Computed values

- Zn2Cd3S3Se2 in Cm: PET-OMat-S (machine-learned potential) bulk modulus K 54 GPa
- wurtzite cadmium telluride(101̄0), 15.9 Å thick film: HSE03 conduction band minimum below the vacuum level 3.81 eV; vs experiment: CdTe (zinc blende, F-43m): electron affinity = 4.28 eV (300 K)
- MnSiSb₂(112̄0) in P3m1, 6.0 Å thick film: DFT (LDA) net spin moment 0.92 μ_B/atom
- TiSSe in P3m1, Sb substituting for Se (site 2 of 3), 16.7% Sb: DFT (r2SCAN) mean density of states in a window of roughly ±0.4 eV centred on EF 0.270 states/eV per atom
- HfSn3Se8, sheet: DFT-PBE conduction band minimum below the vacuum level 5.65 eV
- PbCdPF in P4/nmm, neutral Pb antisite on the P site, periodic cell with 32 atoms: r²SCAN+rVV10 (remark: doubtful) calculated width of the largest electronic gap close to EF 0.316 eV
- rocksalt titanium carbide in Fm3̄m: PET-MAD-S 1.6 (machine-learned potential) volume 10.3 Å³/atom; vs experiment: volume = 10.13 Å³/atom (diffraction)
- Zn2SeTe in P3m1: MACE-MPA-0 (machine-learned potential) volume 26.7 Å³/atom
- ZrSnS₂Se₂ in P2/m, P incorporated on the Se sublattice, doped with 25% phosphorus: r²SCAN+rVV10 (remark: doubtful) mean density of states in a window of roughly ±0.4 eV centred on EF 0.320 states/eV per atom
- In8As3PSb4 in P3m1: PET-OMAD-S (machine-learned potential) bulk modulus K 46 GPa
- iron palladium in R3̄m: DFT-PBEsol net spin moment 1.60 μ_B/atom; vs experiment: FePd (alloy, Fm-3m): saturation moment per atom = 1.685 μB (magnetic induction)
- Pt₂SSe₂Te in Pm: PBE+D3(BJ) ΔEf -0.38 eV/atom
- ZnAg₃ in P6₃/mmc: DFT (r2SCAN) mean density of states in a window of roughly ±0.4 eV centred on EF 0.263 states/eV per atom
- Mg₃Zn₅Te₈ in Cm: DFT-PBE theoretical density 4.699 g/cm3, avg. NN distance rNN 2.703 Å, cell length a 15.46 Å, cell length b 8.892 Å, cell parameter along the c axis 7.305 Å, ∠(a, c) of the conventional cell 90.03 degrees
- h-barium titanate: DFT-PBEsol (remark: doubtful: it includes the strain energy of another functional's geometry) ΔEf -3.22 eV/atom; vs experiment: BaTiO3 (P4mm): formation enthalpy = -1660 kJ/mol (298 K, Barin's thermochemical tables)
- GaAlNP(112̄0) in P3m1, 3.5 Å thick film: DFT-PBEsol specific surface energy 0.41 J m⁻²